Crystal, Space group, System, Method, Remark, Result, measured
Co2TiWO8, Amm2, -, r2SCAN+rVV10, not the ground state, net magnetic moment μ 0.67 μ_B/atom, -
ordered Al0.75Ga0.25As, P-43m, (111) in-plane biaxial strain of -1.5%, MACE-MPA-0 (machine-learned potential), -, elastic strain energy 5.416 meV atom⁻¹; average in-plane stress (tensile positive) -2.503 GPa, -
SnPbSSe, Pm, uniaxial strain ε = -2.25% along [010], LDA, -, mean atomic volume 24.7 A^3/atom, -
cesium silver bismuth chloride double perovskite, Fm-3m, -, PBE, -, harmonic average of the effective mass of holes over crystal directions 0.464 m₀, -
PZT 50/50, Pmm2, -, PBE, doubtful, m_e* 0.33 m₀, -
InGa3Se2S2, P3m1, at 1 GPa, PBE+D4, -, m_e* 0.13 m₀, -
ScSbSe2Te, R3m, -, optB88-vdW, -, lowest optical phonon frequency at Γ (imaginary shown as negative) 51.05 cm⁻¹, -
Sc2O3, R3m, at 4 GPa, rigid-ion Morse (force field), -, mean atomic volume 12.4 A^3/atom, Sc2O3 (Ia-3) at ambient pressure: volume 11.96 Å³/atom (diffraction)